We ran HSE06 on monoclinic AgScCa₂S₄ [#10] (-1.2% uniaxial strain along [100]) (remark: doubtful) and found that its electron effective mass is 0.56 m_0.

We ran r²SCAN on cubic AlRu₇ [#225] (+4.5% shear strain between [110] and [001]) and found that its shear stress τ is 8.224 GPa.

When RhCo3 [P-6m2] is calculated with LDA (remark: doubtful: it includes the strain energy of another functional's geometry), the ΔHf is 0.08 eV atom⁻¹.

When tetragonal Bi₂Sr₅OSe [#123] is calculated with PBEsol, the volume is 31.3 Å³ per atom.

When orthorhombic ordered In₀.₅Al₁.₅NP [#35] is calculated with PET-OMAD-S (machine-learned potential), the lowest optical phonon frequency at Γ (imaginary shown as negative) is 112.0 cm⁻¹.

We ran r²SCAN on rhombohedral Fe₆NO [#148] and found that its density of states N(E) averaged over approximately EF ± 0.2 eV is 0.525 states/eV per atom, its DOS spin polarization near EF is -50.75 % and its highest spin magnetic moment among all atomic sites is 2.924 μ_B.

We ran vdW-DF2 on trigonal Al₅GaN₅Sb [#156] and found that its density of states N(E) averaged over approximately EF ± 0.4 eV is 0.092 states/eV per atom.

We ran PET-OMAD-S (machine-learned potential) on tetragonal LaZn₂Si₂ [#123] and found that its lowest optical phonon frequency at Γ (imaginary shown as negative) is 53.09 cm⁻¹.

When tetragonal Ga₃MoZr₄ [#140] (at 4 GPa) is calculated with PET-OMat-S (machine-learned potential), the volume is 18.4 Å³ per atom.

We ran PET-MAD-S 1.6 (machine-learned potential) on dhcp Al [#194] (+0.75% biaxial strain in the (0001) plane) and found that its volume is 16.1 Å³ per atom. Experimentally, unstrained Al (Fm-3m) has a volume of 16.41 Å³/atom (diffraction).

When α-PbO [#129] is calculated with r2SCAN+rVV10, the cell parameter a is 3.978 Å, the lattice parameter c is 5.012 Å, the density is 9.345 g/cm3, the nearest-neighbor distance averaged over all atoms is 2.315 Å, the smallest first-neighbour distance of oxygen is 2.315 Å and the d_max from O to its first coordination shell is 2.315 Å. Experiment gives it a = 3.976, c = 5.023 Å (tetragonal) and a density of 9.35 g/cm³ (red, tetragonal (litharge), 303 K, X-ray).

When half-Heusler NiErSb is calculated with r²SCAN, the C12 is 45.55 GPa, the C44 is 53.72 GPa, the highest spin magnetic moment among all atomic sites is 2.946 μ_B, the Poisson's ratio (Voigt–Reuss–Hill average) is 0.237, the longitudinal wave speed cL in a polycrystal is 4.419 km s⁻¹ and the aggregate shear-wave velocity VS is 2.594 km s⁻¹.

We ran rMS-RPBEl on cubic HfAu₃NaTe₄ [#215] and found that its ΔHf is -0.49 eV atom⁻¹.

When monoclinic C₆Cl₂N₂S₄ [#14] (at 2 GPa) is calculated with DD-r2SCANH, the calculated direct gap Eg,dir is 1.573 eV.

When FeRhAl2 [P4/mmm] is calculated with r²SCAN, the ΔHf is -0.67 eV atom⁻¹.

When orthorhombic C₁₄H₈ClNO₂ [#19] is calculated with HSE06+D3(BJ) (remark: doubtful: the cell isn't fully relaxed), the volume is 10.6 Å³ per atom. In the lab, it shows a volume of 10.99 Å³/atom (294 K, diffraction).